Simulation summary

crystal  symmetry  system  method  remark  result  lab value
cubic BiFePb2O6  No. 225  under 2.5 GPa  DFT (PBEsol)  not the ground state; doubtful: the k-mesh, or the interpolation on it, may be too coarse  magnetic moment per atom 0.29 μB per atom  -
tetragonal Al4P3As  No. 115  -  GFN1-xTB (tight binding)  -  lowest zone-centre optic mode frequency (negative when imaginary) 74.77 cm⁻¹  -
tetragonal Al2PbTe4  No. 97  -  PET-OMat-S (machine-learned potential)  without LO-TO splitting  ω_max(Γ) 335 cm⁻¹  -
rhombohedral Hg5S3Se2  No. 160  -  MACE-MPA-0 (machine-learned potential)  -  lowest zone-centre optic mode frequency (negative when imaginary) 16.82 cm⁻¹  -
orthorhombic ZnNaHI2  No. 47  -  SevenNet-0 (machine-learned potential)  -  enthalpy of formation -0.54 eV atom⁻¹  -
I-aurous bromide  No. 141  -1.5% isotropic strain within the (001) plane  MACE-MPA-0+D3(BJ) (machine-learned potential)  -  volume 28.1 Å³/atom  unstrained AuBr (I41/amd): volume 27.85 Å³/atom (diffraction)
monoclinic Co3PtGe2Si2  No. 6  -  DFT (PBEsol)  -  enthalpy of formation -0.50 eV atom⁻¹  -
monoclinic Li5In3O4  No. 8  -  DFT (PBEsol)  -  enthalpy of formation -1.29 eV atom⁻¹  -
orthorhombic Pd4Ge2Si3  No. 38  -  DFT (PBE)  -  volume 16.0 Å³/atom  -
monoclinic B2Nb2SO7  No. 8  -3% isotropic strain within the (010) plane  DFT (PBEsol)  -  volume 9.5 Å³/atom  -
GeCrTe3  -  two-dimensional crystal  MS2  -  highest spin moment of any atom 2.753 μ_B  -
HfZrO4  P-4m2  +2.4% biaxial strain in the (100) plane, other dimensions held  HSE06@PBE  -  calculated band gap 6.22 eV  -
monoclinic TiTaHf2O8  No. 6  -  DFT (PBEsol)  -  electronic DOS in a window of about ±0.4 eV centered on the Fermi energy 0.320 states/eV per atom; spin polarisation near the Fermi level 63.38 %; highest spin moment of any atom 0.449 μ_B  -
monoclinic PtCrTe4  No. 10  under 8 GPa  HSE06 hybrid DFT  -  magnetic moment per atom 0.48 μB per atom  -
tetragonal Co7Mn  No. 123  -2% isotropic strain within the (110) plane  DFT (PBE)  -  c-axis length 2.734 Å; density 8.827 g/cm³; mean nearest-neighbour (NN) spacing 2.398 Å; shortest Co nearest-neighbour distance 2.393 Å; longest Co–neighbour distance in the first coordination sphere 2.462 Å; strain component in the direction normal to (110) 1.366 %  -
AuCu3-type Pb3La  -  -1% isotropic strain within the (001) plane  r2SCAN meta-GGA  -  calculated band gap 0.00 eV  unstrained Pb3La (Cu3Au type, Pm-3m): band gap 0 eV (a metal, no gap)
YScTa2O8  P2  +0.5% biaxial strain in the (001) plane  DFT (PBEsol)  -  E_strain 0.364 meV/atom; average in-plane normal stress (+ tensile, − compressive) 1.263 GPa  -
rhombohedral NbTaLiKO6  No. 146  -  HSE06@PBE  -  calculated band gap 5.89 eV  -
rutile-type silicon(IV) oxide  -  -  DFT-LDA  -  direction-averaged hole mass m_h (harmonic mean) 1.223 m0  -
cinnabar cadmium(II) telluride  No. 154  in the HgTe lattice  DFT (PBEsol)  without LO-TO splitting  ω_max(Γ) 177 cm⁻¹  unstrained CdTe (F-43m): highest zone-centre phonon 141 cm⁻¹ (Raman scattering)
monoclinic Bi2Hg3S2Cl8  No. 12  -2% isotropic strain within the (001) plane  PBE+D3(BJ)  -  E_strain 3.450 meV/atom; average in-plane normal stress (+ tensile, − compressive) -1.049 GPa  -
trigonal VTa2C3  No. 164  -  DFT (PBEsol)  -  enthalpy of formation -0.58 eV atom⁻¹  -
orthorhombic Ti2PbCaO6  No. 25  -  SevenNet-0 (machine-learned potential)  doubtful: it relaxed to a cell whose proportions differ from the given one's by over 8%; without LO-TO splitting  ω_max(Γ) 769 cm⁻¹  -
tetragonal ZrCe3O8  No. 123  -  DFT (PBEsol)  -  elastic stiffness coefficient c33 395.8 GPa; elastic stiffness coefficient c44 55.16 GPa; isotropic Poisson ratio (VRH) 0.321; longitudinal wave velocity of the polycrystalline aggregate 6.708 km s⁻¹; polycrystalline transverse sound velocity 3.444 km s⁻¹; θ_D from the mean sound velocity 494.6 K  -
alpha-plumbous fluoride  -  -  DFT (PBE)  doubtful: it includes the strain energy of another functional's geometry  enthalpy of formation -2.35 eV atom⁻¹  formation enthalpy -677 kJ/mol (orthorhombic)
Ag3Cu3Sn2  Pm  +2% biaxial strain in the (001) plane, other dimensions held  PBE+D3  -  electronic DOS in a window of about ±0.2 eV centered on the Fermi energy 0.273 states/eV per atom  -
tetragonal CdI2 (cadmium diiodide)  No. 137  -  r2SCAN+D4  -  electron effective mass m* 0.26 m0  -
rhombohedral Ga4InSb5  No. 160  +1% isotropic strain within the (0001) plane  DFT (PBEsol)  -  E_strain 1.789 meV/atom; average in-plane normal stress (+ tensile, − compressive) 0.969 GPa  -
monoclinic InAlGaB5N8  No. 6  -0.75% isotropic strain within the (001) plane  DFT (PBEsol)  -  unit-cell edge length a 4.731 Å; lattice constant b 2.762 Å; c-axis length 9.983 Å; density 4.807 g/cm³; mean nearest-neighbour (NN) spacing 1.620 Å; shortest N nearest-neighbour distance 1.450 Å  -
2H-copper(I) gallium oxide  No. 194  -  HSEsol  -  calculated smallest valence-to-conduction band gap at the same k-point 3.760 eV  CuGaO2 (Pna21): band gap 1.47 eV (powder, diffuse reflectance absorption edge)
cubic Ca3CSe  No. 221  -  PBEsol+D3(BJ)  without LO-TO splitting  ω_max(Γ) 403 cm⁻¹  -
hexagonal Ni2La2I  No. 187  -1.5% isotropic strain within the (11-20) plane  SCAN  -  calculated band gap 0.00 eV  -